Simulation summary

According to N12, SrTeO4 (R-3m) has a directionally averaged hole effective mass (harmonic mean) of 2.773 m₀.

According to r²SCAN, In2Al5As7 (I-4m2) has a lattice parameter a of 4.097 angstrom, a cell length c of 40.61 angstrom, a crystal density of 4.330 g/cc and an avg. NN distance r_NN of 2.489 angstrom.

According to rigid-ion Morse (force field), TiO2(B) (C2/m) (+0.5% uniaxial strain along [001]) (remark: doubtful: it relaxed to a cell whose proportions differ from the given one's by over 8%) has an elastic strain energy of 0.097 meV atom⁻¹ and an applied uniaxial stress (σ > 0 for tension) of 0.420 GPa.

According to HSE06+BSE, gallium vanadium oxide (GaVO4) (Cmcm) has a lowest direct exciton binding energy of 1.114 eV, an E_X (lowest bright state) of 3.745 eV and a refractive index at 589 nm including excitonic effects of 2.142.

At the HISS level, In2Ga2STe3 (P3m1) (+3% biaxial (0001) strain at constant perpendicular cell length) shows a calculated E_g of 0.92 eV.

At the r²SCAN level, ferroelectric LiTaO3 (R3c) (biaxial ε_∥ = -1.6%, (10-10) plane) shows an average volume per atom of 10.3 A^3/atom. Experiment gives unstrained LiTaO3 (R3c) a volume of 10.56 Å³/atom (diffraction).

According to HSE06, PbSiGe6 (I-4) (biaxial ε_∥ = +1%, (001) plane) has an average volume per atom of 24.7 A^3/atom.

At the r²SCAN level, FrLiCuPo2 (I-4m2) (remark: without LO-TO splitting) shows a highest phonon wavenumber at q = 0 (without LO–TO splitting) of 326 cm^-1.

According to HSE06, NaPdO6Br (P312) has a calculated minimum direct energy gap of 3.288 eV.

At the r²SCAN level, lanthanum platinum nickel silicide (LaPtNiSi) (R3m) shows an average volume per atom of 19.0 A^3/atom.

According to GGA-PBEsol, Cu3Au-type Pd3Sn (biaxial ε_∥ = +1.2%, (001) plane) has an average volume per atom of 15.9 A^3/atom. As measured, unstrained Pd3Sn (Pm-3m) has a volume of 15.71 Å³/atom (diffraction).

According to GGA-PBEsol, Ca4Cu intermetallic (Pm-3m) has an average volume per atom of 35.4 A^3/atom.

At the MACE-MPA-0 (machine-learned potential) level, double perovskite Ba2ScTaO6 shows an average volume per atom of 14.4 A^3/atom.

According to r²SCAN+D3(BJ), Zr2S4Br3Cl (P1) has a formation energy from the elements of -1.58 eV atom⁻¹.

At the HSE06 level, ScWV4 (F-43m) (remark: without LO-TO splitting) shows a highest phonon wavenumber at q = 0 (without LO–TO splitting) of 280 cm^-1.

According to PET-OMat-S (machine-learned potential), SrSiAsP (I212121) has an average volume per atom of 24.6 A^3/atom.

According to r²SCAN, RhCo5 (P4/mmm) has a density of states N(E) averaged over approximately E_F ± 0.2 eV of 0.789 states/eV per atom, a spin polarisation of the electronic states near the Fermi level of -58.58 % and a largest local magnetic moment (spin contribution) of 2.044 μ_B.

According to r²SCAN, GaAl5P5As (Cm) (+2% biaxial (001) strain at constant perpendicular cell length) has a minimum optical phonon frequency ω_min at the Γ point (imaginary modes negative) of 91.72 cm^-1, a one-third of the trace of the high-frequency dielectric tensor of 7.921 and a static refractive index n(0) averaged over directions of 2.814.

At the GGA-PBEsol level, Ru2Al7 intermetallic (P-31m) shows an average volume per atom of 14.7 A^3/atom.

At the r²SCAN level, WCo intermetallic (Pmma) (biaxial ε_∥ = +0.75%, (001) plane) shows a density of states N(E) averaged over approximately E_F ± 0.2 eV of 0.818 states/eV per atom, a mean Fermi velocity ⟨v_F⟩ of 3.944 10⁵ m/s, an elastic strain energy of 2.556 meV atom⁻¹ and an average in-plane stress (tensile positive) of 4.209 GPa.

At the PET-OMAD-S (machine-learned potential) level, scandium carbide (Sc5C) (R-3m) (remark: without LO-TO splitting) shows a highest phonon wavenumber at q = 0 (without LO–TO splitting) of 474 cm^-1.

According to rVV10, TaPt2S5Te (Cm) has an average volume per atom of 21.5 A^3/atom.

According to MS2, KInCl4 (I-4) has a calculated E_g of 4.19 eV.

According to PET-MAD-S 1.6 (machine-learned potential), Mo2W5 intermetallic (R-3m) has a C44 of 118.8 GPa, a ν_H of 0.285, an aggregate compressional wave velocity V_P of 4.763 km/s, a polycrystalline transverse sound velocity of 2.613 km/s and a Debye temperature Θ_D from the average sound velocity of 345.0 K.

According to LDA, MnPt2 intermetallic (Immm) (remark: not the ground state) has a net magnetic moment μ of 1.14 μB per atom.

At the DSH level, sodium indium gallium hydride (Na2InGaH4) (Amm2) ([001] axis strained uniaxially by +2.4%) shows a calculated E_g of 1.83 eV.

According to DD-r²SCANH+SOC, Zn4Al3GaAs4O4 (P1) has a calculated E_g of 1.68 eV.

According to HSE06, CdHg2Te3 (P3m1) has a calculated E_g of 0.31 eV.

According to PET-OMat-S (machine-learned potential), IrNi2Ag (R-3m) has a bulk elastic modulus of 179 GPa.

According to r²SCAN+rVV10, SnZnSe2 (R3m) (at 1 GPa) (remark: without LO-TO splitting) has a highest phonon wavenumber at q = 0 (without LO–TO splitting) of 251 cm^-1.

According to HSE06, lutetium selenide (LuSe2) (C2/m) has a calculated E_g of 2.30 eV.

At the mBEEF level, L12 FePt3 (Pm-3m) (remark: not the ground state) shows a net magnetic moment μ of 1.11 μB per atom. Experimentally, FePt3 (disordered fcc, Fm-3m) has a saturation moment per atom of 1 μB (disordered by cold working, low temperature).